Simulation summary

## In6NP5 [C222]
GFN1-xTB (tight binding) results
average volume per atom: 24.9 A^3/atom

## RuCoNiSi6 [P3m1]
PBEsol results
average volume per atom: 13.4 A^3/atom

## β-silicon nitride, uniaxial [0001] strain of +1%
CHGNet 0.3.0+D3(BJ) (machine-learned potential) results
average volume per atom: 10.5 A^3/atom
experiment: unstrained Si3N4 (P63/m): volume 10.42 Å³/atom (diffraction)

## monoclinic Ta3Nb3As2P4 [Cm, #8], -3% equibiaxial strain in (001)
PBE results
average volume per atom: 15.9 A^3/atom